Q: What does DFT (PBE) give for a sheet of CaCdCl₄ (in-plane uniaxial ε = +3%, ⊥ shortest lattice translation, other dimensions kept constant)?
A: The energy relative to the unstrained cell is 2.215 meV/atom and the uniaxial stress, positive in tension is 0.693 N/m.

Q: What does GFN1-xTB (tight binding) give for rhombohedral GaAl₆As₆Sb in R3m, no. 160 (biaxially strained by -1.5% in the (0001) plane)?
A: The energy relative to the unstrained cell is 4.085 meV/atom and the mean in-plane stress, positive in tension is -1.982 GPa.

Task: estimate the DFT (PBEsol) result for trigonal ordered Ge₀.₂₅Si₀.₇₅ in P3m1, no. 156 (same cell size and shape as SnSi₃) (remark: without LO-TO splitting).
Answer: highest zone-center phonon 431 cm⁻¹
Experimentally, Ge0.25Si0.75 (diamond-type random alloy, Fd-3m) has a highest zone-centre phonon of 502 cm⁻¹ (film, 300 K, Raman scattering).

Task: estimate the DFT-LDA result for BiTaSe4 in P-6m2.
Answer: density of states within about 0.2 eV of the Fermi level 0.763 states/eV per atom

Task: estimate the optB86b-vdW result for trigonal HfV₄S₅Se₅ in P3m1, no. 156 (pressurized to 2 GPa).
Answer: magnetic moment 0.2 μB per atom

Q: What does DFT (r2SCAN) give for LuFe6Ge3Si3 in P-6m2 (spins ferromagnetic)?
A: The calculated band gap is 0.0 eV.

Q: What does DFT (PBEsol) give for cubic CaAuBi in F4̄3m, no. 216 (remark: without LO-TO splitting)?
A: The highest zone-center phonon is 179 cm⁻¹.

Task: estimate the DFT (PBE) result for monoclinic ordered NiGe₀.₂₅Si₀.₇₅ in Pm, no. 6.
Answer: lattice constant a 5.250 Å, lattice constant b 3.375 Å, lattice constant c 5.693 Å, density 6.449 g/cm³, mean distance to the nearest neighbour 2.304 Å and β of the conventional cell 90.05 °

Task: estimate the DFT (PBEsol) result for AuCu3-type ThSn₃ (biaxially strained by -1% in the (001) plane) (remark: doubtful).
Answer: mean Fermi velocity 5.584 10⁵ m/s

Task: estimate the rSCAN result for trigonal TaNbC in P3m1, no. 156 (remark: doubtful: the k-mesh, or the interpolation on it, may be too coarse).
Answer: density of states within about 0.2 eV of the Fermi level 0.233 states/eV per atom

Task: estimate the DFT (PBEsol) result for orthorhombic Ta₂Cr₃NbC₆ in Pmmm, no. 47 (ε_[010] = -0.75%, uniaxial).
Answer: magnetic moment 0.5 μB per atom

Q: What does vdW-DF-cx give for Mg3Pb5S7Se in R3m (remark: doubtful: the gap is so narrow that the bands may be crossed or inverted)?
A: The calculated smallest direct gap is 0.746 eV.

Q: What does EAM (force field) give for Cu3Co in Fm-3m (remark: not the ground state)?
A: The elastic constant C11 is 120.6 GPa, the elastic constant C12 is 135.8 GPa and the elastic constant C44 is 86.85 GPa.

Q: What does GW (G0W0@LDA) give for 1T-platinum disulfide in P3̄m1, no. 164?
A: The calculated band gap is 0.8 eV.
As measured, it has a band gap of 0.95 eV (layer-type structure).

Q: What does PET-OMAD-S (machine-learned potential) give for rhombohedral HfZr₃WC₅ in R3m, no. 160?
A: The formation energy is -0.8 eV per atom.

Q: What does GLLB-SC give for orthorhombic MgSnF₄ in Pmn2₁, no. 31 (remark: doubtful)?
A: The electron effective mass is 1.58 electron masses.

Q: What does DFT-LDA give for rock-salt GaN in Fm-3m?
A: The calculated band gap is 0.6 eV.
When GaN (hexagonal) is measured, the band gap is 3.4 eV (298 K, direct, approximate).

Q: What does DFT (PBEsol) give for monoclinic ZrPt₂CoSi₄ in Pm, no. 6?
A: The calculated band gap is 0.0 eV.

Task: estimate the DFT-LDA result for cubic ordered BaZr₀.₅Ti₀.₅O₃ in Fm3̄m, no. 225 (pressurized to 5 GPa).
Answer: electron effective mass 0.58 electron masses

Task: estimate the PET-MAD-S 1.6 (machine-learned potential) result for tetragonal CuO (cupric oxide) in P4₂/mmc, no. 131 (ε_[110] = +2%, uniaxial).
Answer: lowest optical phonon at the zone centre (negative if imaginary) 169.5 cm⁻¹

Task: estimate the DFT (PBE) result for Pd11Ni2Ga3Al2 in C2/m.
Answer: lattice constant a 24.24 Å, lattice constant b 4.010 Å, lattice constant c 5.497 Å and β of the conventional cell 102.1 °

Task: estimate the DFT (PBEsol) result for trigonal ZrTaN₂ in P3̄m1, no. 164.
Answer: formation energy -1.3 eV per atom

Q: What does HSE06@PBE give for orthorhombic Pb₂HfSnO₆ in Pmm2, no. 25 (biaxially strained by +2% in the (010) plane)?
A: The calculated band gap is 3.9 eV.

Task: estimate the hybrid DFT (HSE06) result for trigonal ZrSnS₃Se in P3m1, no. 156 (biaxially strained by -2.4% in the (0001) plane).
Answer: calculated smallest direct gap 1.962 eV